r2SCAN run on Ge1 Li3 (Fm-3m) (remark: without LO-TO splitting) finished: top zone-centre optical mode = 394 cm⁻¹
PBE run on Cd1 Cl1 Ga1 S2 (P2/m) (remark: without LO-TO splitting) finished: top zone-centre optical mode = 361 cm⁻¹
optB88-vdW run on Mo2 Nb1 (I4/mmm) (remark: without LO-TO splitting) finished: top zone-centre optical mode = 254 cm⁻¹
PET-OMat-S (machine-learned potential) run on Al3 Ga1 In2 P6 (P3m1) (remark: without LO-TO splitting) finished: top zone-centre optical mode = 447 cm⁻¹
PBEsol run on Cd5 Hg1 S3 Se3 (P3m1) (remark: without LO-TO splitting) finished: top zone-centre optical mode = 286 cm⁻¹
PBEsol run on tetragonal GeO2, biaxially strained by -1% in the (001) plane (remark: without LO-TO splitting) finished: top zone-centre optical mode = 836 cm⁻¹; vs lab value: unstrained GeO2 (rutile-type, P42/mnm): highest zone-centre phonon 873 cm⁻¹ (300 K, micro-Raman spectroscopy)
PBE run on ordered K0.6Na0.4Br (I4/mmm) (remark: without LO-TO splitting) finished: top zone-centre optical mode = 155 cm⁻¹
PBEsol run on ordered Mg0.25Zn0.75O (Pmm2), -3% biaxial (001) strain at constant perpendicular cell length (remark: without LO-TO splitting) finished: top zone-centre optical mode = 607 cm⁻¹
r2SCAN run on Cd1 S1 Se1 Zn1 (P3m1) (remark: without LO-TO splitting) finished: top zone-centre optical mode = 280 cm⁻¹
MACE-MPA-0 (machine-learned potential) run on La2 O6 Sc1 Y1 (P-3m1) (remark: without LO-TO splitting) finished: top zone-centre optical mode = 539 cm⁻¹
PBEsol run on zinc blende CdO (remark: without LO-TO splitting) finished: top zone-centre optical mode = 336 cm⁻¹; vs lab value: CdO (rocksalt, Fm-3m): highest zone-centre phonon 262 cm⁻¹ (infrared measurements)
GFN1-xTB (tight binding) run on CuPt-type In0.5Ga0.5P, biaxially strained by +0.75% in the (0001) plane (remark: without LO-TO splitting) finished: top zone-centre optical mode = 340 cm⁻¹; vs lab value: unstrained In0.5Ga0.5P (alloy, F-43m): highest zone-centre phonon 372 cm⁻¹ (infrared transmission)
MACE-MPA-0 (machine-learned potential) run on BaPO3 (P21/c) (remark: without LO-TO splitting) finished: top zone-centre optical mode = 1023 cm⁻¹
PET-OMat-S (machine-learned potential) run on NbTaC2 (P4/mmm), on the lattice of VTaC2 (remark: without LO-TO splitting) finished: top zone-centre optical mode = 677 cm⁻¹
MACE-MPA-0 (machine-learned potential) run on Ba1 Nb2 O6 Sn1 (P4/mmm) (remark: without LO-TO splitting) finished: top zone-centre optical mode = 457 cm⁻¹
PBEsol run on SrSi2-type BaSi2 (remark: without LO-TO splitting) finished: top zone-centre optical mode = 368 cm⁻¹; vs lab value: BaSi2 (orthorhombic, Pnma): highest zone-centre phonon 486 cm⁻¹ (film, Raman microscopy)